When Ba2TlO3F (P4/nmm, tetragonal) is calculated with DFT (PBEsol), the calculated band gap is 0.23 eV. We ran HISS on ordered Ba0.25Sr0.75PtTe (C2/m, monoclinic) (+0.5% [010] uniaxial strain) and found that its calculated band gap is 0.00 eV. When MgO4 (P2/m, monoclinic) is calculated with BEEF-vdW (remark: doubtful: a missing or small moment may come from starting with too little spin, or none), the calculated band gap is 0.00 eV. When ZrSe2 (zirconium(IV) selenide) (R3m, rhombohedral) (using the MoSe2 cell parameters) is calculated with rVV10, the calculated band gap is 0.00 eV. Experimentally, unstrained ZrSe2 (1T, P-3m1) has a band gap of 1.2 eV. When Al2Te3 (C2/c) is calculated with r2SCAN-L, the calculated band gap is 0.00 eV. As measured, Al2Te3 (hexagonal, P63mc) has a band gap of 2.3 eV. We ran HSE06 hybrid DFT on Cu2HfTe3 (C2/m, monoclinic) (-3.6% [100] uniaxial strain) and found that its calculated band gap is 0.77 eV. We ran HSE06+D3(BJ) on orthorhombic antimony(III) sulfide (+0.75% [001] uniaxial strain) and found that its calculated band gap is 1.84 eV. When unstrained Sb2S3 (Pnma) is measured, the band gap is 1.7 eV (0 K). When CeRu2BP (Cmcm, orthorhombic) is calculated with PBEsol+U+SOC, the calculated band gap is 0.00 eV.